Computed values

Compound & Symmetry & Case & Theory & Remark & Result & measured \\
\hline
Mn2GaB6 & R-3m & - & WC & - & formation energy 0.1 eV/atom & - \\
Nb4Ir4Ga2BiSb & I-4 & - & r2SCAN meta-GGA & without LO-TO splitting & highest zone-center phonon 254 cm-1 & - \\
CoAsS4 & C2/m & - & r2SCAN+rVV10 & - & volume 18 Å³/atom & - \\
Mg2Ge3O8 & C2/m & - & SevenNet-l3i5 (machine-learned potential) & - & bulk modulus 138 GPa & - \\
GaAl2N3 & Immm & - & GW (G0W0@r2SCAN) & - & calculated smallest direct gap 4.528 eV & GaAl2N3 (alloy, P63mc): band gap 4.87 eV (film, optical transmittance and reflectance) \\
K3Cu3P2 & R-3m & under 4 GPa & PET-OMat-S+D3(BJ) (machine-learned potential) & - & volume 20 Å³/atom & K3Cu3P2 (R-3m) at ambient pressure: volume 23.53 Å³/atom (diffraction) \\
ordered Ba0.5Sr0.5PdZn & P-3m1 & - & PET-OMAD-S (machine-learned potential) & - & volume 24 Å³/atom & - \\
Ag4RhCu & I422 & - & MACE-MPA-0 (machine-learned potential) & - & lowest optical phonon at the zone centre (negative if imaginary) 46.84 cm⁻¹ & - \\
manganese diselenide & P6_3/mmc & - & rVV10 & not the ground state; doubtful: it relaxed to a cell whose proportions differ from the given one's by over 8% & lowest optical phonon at the zone centre (negative if imaginary) 22.26 cm⁻¹ & - \\
ordered Mo0.375W0.625 & C2 & - & r2SCAN meta-GGA & - & mean distance from the Mo site to its 8 nearest neighbours 2.738 Å & - \\
AlCoRhNi & Pmmm & - & HISS & doubtful: it relaxed to a cell whose proportions differ from the given one's by over 8% & longitudinal speed of sound in a polycrystal 5.667 km/s; transverse speed of sound in a polycrystal 2.955 km/s; elastic Debye temperature 421.2 K & - \\
gamma-dicalcium silicate & Pnma & - & DFT-LDA & - & calculated band gap 4.3 eV & - \\
β-cristobalite silica & I-42d & shear strain of +3% between the [110] and [001] directions & PET-OMat-S+D3(BJ) (machine-learned potential) & - & energy relative to the unstrained cell 1.435 meV/atom; shear stress 0.921 GPa & - \\
ordered InP0.2Sb0.8 & R3m & - & r2SCAN+SOC & - & formation energy -0.2 eV/atom & - \\
YNi2In & R-3m & - & HSE06 hybrid DFT & - & volume 18 Å³/atom & - \\
ordered AgZnInSe1.5S1.5 & P1 & - & HSE06 hybrid DFT & doubtful: it includes the strain energy of another functional's geometry & energy of mixing from AgZnInS3 and AgZnInSe3 in the Cm structure 4.256 meV/atom & - \\